As measured, CoCO3 (R-3c) has a volume of 9.39 Å³/atom (diffraction). According to r²SCAN, calcite-type cobalt(II) carbonate has an average volume per atom of 9.3 Å³/atom.
At the GGA-PBEsol level, Hf<sub>2</sub>CTa in Imm2 shows an electronic density of states near the Fermi level (within about 0.2 eV) of 0.738 states/eV per atom and a mean magnitude of the group velocity on the Fermi surface of 2.925 10⁵ m/s.
In the lab, YNbO4 (M fergusonite (monoclinic), C2/c) shows a highest zone-centre phonon of 832 cm⁻¹ (Raman-active modes only, Raman spectroscopy). At the SevenNet-0+D3(BJ) (machine-learned potential) level, YNbO<sub>4</sub> (yttrium niobate) in P-4m2 (remark: without LO-TO splitting) shows a highest Γ-point phonon frequency of 652 1/cm.
According to GGA-PBEsol, MnFe in P4/nmm (+1.5% biaxial strain in the (001) plane) has an average volume per atom of 11.0 Å³/atom.
According to LDA+U, Na<sub>2</sub>AuCuO<sub>4</sub> in Amm2 has a softest optical mode frequency at q = 0 (negative if unstable) of 76.82 1/cm.
According to SCAN, Sn3S4Se2 in P3m1 (remark: doubtful: it includes the strain energy of another functional's geometry) has a formation energy per atom of -0.41 eV/atom.
At the MACE-MPA-0 (machine-learned potential) level, LiCoF<sub>4</sub> in P2<sub>1</sub>/c (uniaxially strained by -3% along [100]) (remark: not the ground state; without LO-TO splitting) shows a highest Γ-point phonon frequency of 527 1/cm.
According to SevenNet-0 (machine-learned potential), Sn3Se2Te in P-3m1 (+1.5% biaxial strain in the (0001) plane) (remark: without LO-TO splitting) has a highest Γ-point phonon frequency of 159 1/cm.
According to PET-OMat-S (machine-learned potential), Pd8In2Se in P4/mmm has an average volume per atom of 16.7 Å³/atom.
According to revPBE, Mn<sub>2</sub>NiAuAs<sub>2</sub> in R3m has a computed energy band gap of 0.00 eV.
At the HSE level, ordered PbHf<sub>0.5</sub>Ti<sub>0.5</sub>O<sub>3</sub> in P4/mmm shows a computed minimum direct energy gap of 2.843 eV.
At the PW91 level, Fe (iron) in Fm-3m (remark: doubtful) shows an electronic density of states near the Fermi level (within about 0.2 eV) of 1.612 states/eV per atom and a mean magnitude of the group velocity on the Fermi surface of 3.778 10⁵ m/s.
According to PBE0+D3(BJ), ordered Mg<sub>0.6</sub>Cd<sub>0.4</sub>O in Immm (+3% biaxial strain parallel to (001)) has a computed minimum direct energy gap of 4.053 eV.
In the lab, unstrained Rb2PdF6 (Fm-3m) shows a volume of 17.48 Å³/atom (diffraction). At the GGA-PBEsol level, Rb<sub>2</sub>PdF<sub>6</sub> in Fm-3m (-1% biaxial strain parallel to (001)) shows an average volume per atom of 17.2 Å³/atom.
At the GGA-PBEsol level, ordered Zn<sub>0.25</sub>Hg<sub>0.75</sub>S in Cm (remark: doubtful: the gap is so narrow that the bands may be crossed or inverted) shows a computed minimum direct energy gap of 0.019 eV.
At the GGA-PBEsol level, ordered NiGe<sub>0.5</sub>Si<sub>0.5</sub> in P2<sub>1</sub> (-1% biaxial strain parallel to (001)) shows a d<sub>max</sub> from Si to its first coordination shell of 2.914 angstrom and a strain perpendicular to the (001) plane of 1.604 %.
As measured, unstrained PtSi (Pnma) has a volume of 14.79 Å³/atom (diffraction). At the GGA-PBEsol level, orthorhombic platinum silicide (uniaxially strained by +1% along [001]) shows an average volume per atom of 15.0 Å³/atom.
At the LDA level, BP (boron phosphide) in P-6m2 shows an electronic density of states near the Fermi level (within about 0.2 eV) of 0.299 states/eV per atom, a mean magnitude of the group velocity on the Fermi surface of 15.10 10⁵ m/s and a relative energy vs. the sphalerite-type polymorph of 1304 meV atom⁻¹.
At the WC level, Rb2AgSbI6 in P4/mmm shows an average volume per atom of 41.0 Å³/atom.
According to GGA-PBEsol, TiCrN<sub>2</sub> in R-3m (at 3 gigapascals) has an electronic density of states near the Fermi level (within about 0.2 eV) of 0.314 states/eV per atom, a mean magnitude of the group velocity on the Fermi surface of 4.917 10⁵ m/s, a spin polarization P close to the Fermi level of -34.87 % and a maximum site-projected spin moment of 2.162 μ_B.
According to Vashishta (force field), 4H-silicon carbide (+1.5% biaxial strain parallel to (0001)) has an elastic strain energy of 6.363 meV atom⁻¹ and an average of the two in-plane principal stresses (tension taken as positive) of 6.370 GPa.
At the MACE-MPA-0 (machine-learned potential) level, ordered In<sub>0.5</sub>Ga<sub>0.5</sub>Se<sub>0.5</sub>Te<sub>0.5</sub> in Ima2 shows a softest optical mode frequency at q = 0 (negative if unstable) of -38.90 1/cm.
At the HSE06@PBE level, Ba2AgSb in Fm-3m shows a computed energy band gap of 0.53 eV.
According to r²SCAN, Sc<sub>2</sub>InN<sub>3</sub> in P-3m1 (remark: without LO-TO splitting) has a highest Γ-point phonon frequency of 633 1/cm.
According to GGA-PBE, ordered Sc<sub>0.8</sub>Al<sub>0.2</sub>N in C2/m (-2% biaxial strain parallel to (010)) has an elastic strain energy of 13.54 meV atom⁻¹ and an average of the two in-plane principal stresses (tension taken as positive) of -9.944 GPa.
Experimentally, SrFCl (P4/nmm) has a volume of 19.74 Å³/atom (diffraction). According to revPBE, SrFCl in P63/mmc has an average volume per atom of 22.5 Å³/atom.
According to PW91, ScAl<sub>2</sub>N<sub>3</sub> in P3m1 (remark: doubtful: it includes the strain energy of another functional's geometry) has a formation energy per atom of -1.45 eV/atom.
According to mBJ, K<sub>2</sub>S (potassium sulphide) in Pnma (remark: doubtful) has a reciprocal of the direction-averaged inverse hole effective mass of 3.008 m_e.
At the GFN1-xTB (tight binding) level, Ti<sub>2</sub>CN in R-3m (-3% biaxial strain parallel to (0001)) shows an elastic strain energy of 25.09 meV atom⁻¹ and an average of the two in-plane principal stresses (tension taken as positive) of -14.99 GPa.
At the PET-OMat-S (machine-learned potential) level, In<sub>3</sub>BP<sub>4</sub> in Pm shows a bulk modulus B<sub>0</sub> of 67 GPa.
According to r2SCAN+D4, Bi<sub>5</sub>Sb<sub>3</sub> in R3m has a softest optical mode frequency at q = 0 (negative if unstable) of 31.24 1/cm.
In experiments on SiO2 (C2221), a = 5.034, b = 8.755, c = 8.212 Å (diffraction, on the paper's own axes) and the density is 2.26 g/cm³ (α-tridymite). According to GGA-PBEsol, orthorhombic tridymite (SiO2) in C2221 has a lattice parameter a of 4.990 angstrom, a unit-cell parameter b of 8.840 angstrom, a lattice parameter c of 8.322 angstrom, a density ρ of 2.174 g/cm^3, a mean NN distance of 1.614 angstrom and a shortest Si nearest-neighbor distance of 1.609 angstrom.